Calculated properties

| compound | symmetry | case | observed | theory | remark | calculated bandgap energy [eV] |
|---|---|---|---|---|---|---|
| Al₅Co₄Hf | P4/mmm, tetragonal | - | - | HSE06 hybrid DFT | - | 0.00 |
| Mn3P | I-4 | +1.6% uniaxial strain along [001] | unstrained Mn3P (I-4): band gap = 0 eV (a metal, no gap) | HSE06 hybrid DFT | - | 0.00 |
| oxygen (O) | P4₁2₁2, tetragonal | pressurized to 4 GPa | - | LC-ωPBE | doubtful: the step to a band edge, which was taken from another method's bands, may not hold here | 8.88 |
| iron (Fe) | R3̄m, rhombohedral | - | Fe (phase not stated): band gap = 0 eV (a metal, no gap) | DFT (PBEsol) | - | 0.00 |
| W2TaSe4Te2 | P3m1 | on the lattice of W2VSe4Te2 | - | r2SCAN+rVV10 | - | 0.00 |
| Ge₄PdV₇ | P3̄m1, trigonal | keeping the PdNi₇Ge₄ lattice | - | optPBE-vdW | - | 0.00 |
| C2H6Te6 | P21/c | - | - | HSE06+D3(BJ) | - | 0.00 |
| B₄GaNP₄ | R3m, rhombohedral | - | - | r2SCAN meta-GGA | - | 0.00 |
| CdCu₂HfSe₄ | I4̄2m, tetragonal | -1% uniaxial strain parallel to [001] | - | TASK | - | 1.44 |
| titanium sesquisulfide (Ti₂S₃) | R3̄, rhombohedral | - | - | HSE06 hybrid DFT | - | 0.00 |
| Li₃NaO₁₂Ta₄ | Im3̄, cubic | - | - | HSE06 hybrid DFT | - | 4.06 |
| germanium carbide (GeC) | P4̄m2, tetragonal | keeping the SiC lattice | - | HSE06 hybrid DFT | - | 0.00 |
| C₁₄H₁₆Cl₂N₂O₆ | P1̄, triclinic | -1.2% biaxial strain parallel to (100) | - | r2SCAN+D4 | - | 1.65 |
| GdScSi | I4/mmm, tetragonal | +3% biaxial strain parallel to (001) | - | r2SCAN meta-GGA | - | 0.00 |
| As₅Ga₃In₂ | Imm2, orthorhombic | - | Ga0.6In0.4As (alloy, F-43m): band gap = 0.9 eV (polycrystal, direct, n-type, extrapolated to 0 K, optical absorption) | HSE06 hybrid DFT | - | 0.80 |
| AsP₃S₄Sc₈ | R3̄m, rhombohedral | - | - | HSE06 hybrid DFT | - | 0.00 |
| CaCs₂Cu₂S₄ | C2/m, monoclinic | - | - | HSE06 hybrid DFT | - | 0.00 |
| Cu4In2Al2S6TeSe | P1 | at 2 GPa | - | HSE06 hybrid DFT | - | 1.92 |
| 4H-zinc sulphide | P6₃mc, hexagonal | strained +3.6% in shear between [0001] and [11̄00] | unstrained ZnS (4H, P63mc): band gap = 3.85 eV | vdW-DF2 | - | 1.52 |
| cubic perovskite SrTaO3 | Pm-3m | - | - | r2SCAN+rVV10 | - | 0.00 |
| Cl₅CuFr₂ | P4/mmm, tetragonal | +0.75% biaxial strain parallel to (001) | - | DFT (PBEsol) | - | 0.00 |
| MgV2P2O10 | C2/m | -1% uniaxial strain along [010] | - | HSE06 hybrid DFT | - | 3.65 |
| Hf2ZrTiO8 | C2/m | - | - | TASK | - | 3.46 |
| Na₂S₂SnTe | Imm2, orthorhombic | keeping the Ag₂SnS₂Te lattice | - | r2SCAN+rVV10 | - | 2.00 |